Simulation summary

DFT-HSE06 predicts that HgCd2ZnO4 (space group I-4) has a theoretical band gap of 0.63 eV.
DFT-r2SCAN gives Fe2TcTl (space group I4/mmm) (remark: the magnetic order is undecided) a net moment of 0.00 μB per atom.
DFT-r2SCAN predicts that Ba$_3$Y$_2$O$_6$ (space group No. 167) has a net moment of 0.00 μB per atom.
DFT-r2SCAN gives Ca2HfGeO6 (space group P21/c) a density of 6.16 g/cm³, an energy above competing phases of 28 meV/atom and a cohesive energy of 6.22 eV/atom.
DFT-HSE06 gives cubic Cs2NaYH6 (space group Fm-3m) a theoretical least direct gap of 4.00 eV and a theoretical band gap with spin-orbit coupling of 3.92 eV.
DFT-r2SCAN predicts that Tl$_3$InO$_6$ (space group No. 206) has a volume of 14.4 Å³ per atom.
r²SCAN+U gives Ca$_4$Ni$_{11}$FeO$_{16}$ (space group No. 166) (remark: the magnetic order is undecided) a net moment of 0.19 μB per atom.
r²SCAN+rVV10 predicts that NbCl$_5$ (space group No. 12) has a volume of 26.0 Å³ per atom. In the lab, NbCl5 (C2/m) shows a volume of 26.79 Å³/atom (diffraction).
DFT-r2SCAN gives Na2La14Ge7Te8 (space group C2/m) a theoretical band gap of 0.00 eV.
a learned potential, on a structure that the potential relaxed and DFT didn't predicts that BaZn2As2O8 (space group R-3) has a volume by a learned potential, on a structure that it relaxed and DFT didn't of 12.82 Å³ per atom, a formation energy by a learned potential, on a structure that it relaxed and DFT didn't of -2.034 eV per atom and an energy above rivals by a learned potential, on a structure that it relaxed and DFT didn't of 11 meV per atom. Experimentally, BaZn2As2O8 (P21/c) has a volume of 15.90 Å³/atom (diffraction).
r²SCAN+rVV10 predicts that CsHf$_3$Sb$_2$ (space group No. 164) has a density of 7.61 g/cm³, an energy above competing phases of 157 meV/atom, a cohesive energy of 4.82 eV/atom and a states at Fermi level of 0.52 per eV per atom.
r²SCAN+rVV10 gives the (110) surface of CaCdIn4Se4S4 (space group F-43m) a surface energy of 0.43 J/m².
HSEsol gives SrMg$_5$Zn$_{12}$N$_{12}$ (space group No. 162) a theoretical band gap of 1.46 eV.
r²SCAN+rVV10 gives (NH$_4$)$_2$C$_2$O$_4$·H$_2$O (space group No. 32) a net moment of 0.00 μB per atom.
DFT-r2SCAN predicts that the 4H-ZnS (11-20) surface has an ionization potential of 6.39 eV. In the lab, ZnS (phase not stated) shows an ionisation energy of 7.5 eV (photothreshold).
DFT-r2SCAN gives LaB$_6$ (space group No. 221) a bulk modulus of 181 GPa. In experiments on it, the bulk modulus is 163.2 GPa (single crystal, 300 K, from measured elastic constants, sound velocity).
r²SCAN+U gives Ni$_2$SnO$_4$ (space group No. 227) a shear modulus of 60 GPa and a Young's modulus of 162 GPa.
r²SCAN+rVV10 gives Na$_2$HfGeO$_5$ (space group No. 129) a volume of 13.1 Å³ per atom.
DFT-r2SCAN predicts that ordered Ge$_{0.5}$Si$_{0.5}$ (space group No. 164) has a theoretical least direct gap of 0.41 eV.
DFT-r2SCAN gives ZnV$_2$O$_6$ (space group No. 60) a net moment of 0.00 μB per atom.
DFT-HSE06 gives Sc$_2$VO$_5$ (space group No. 63) a volume of 12.2 Å³ per atom. Experiment gives Sc2VO5 (I-4) a volume of 11.08 Å³/atom (296 K, diffraction).
r²SCAN+U+rVV10 predicts that NiCrO$_4$ (space group No. 148) has a density of 3.99 g/cm³ and an energy above competing phases of 85 meV/atom.
DFT-r2SCAN predicts that ordered BaSc$_2$OsSn$_{0.5}$Ge$_{0.5}$ (space group No. 129) has an energy of formation of -0.63 eV per atom.
DFT-r2SCAN gives the (112) surface of ThNiIrGa2 (space group P4/nmm) (remark: on (112), C next to Th, H to Ir and Th) a barrier to splitting gaseous CH4 in r2SCAN of 0.84 eV, a barrier to splitting adsorbed CH4 in r2SCAN of 1.09 eV, a transition-state energy for splitting CH4 in r2SCAN of 0.84 eV and an energy of CH4's fragments side by side in r2SCAN of 0.28 eV.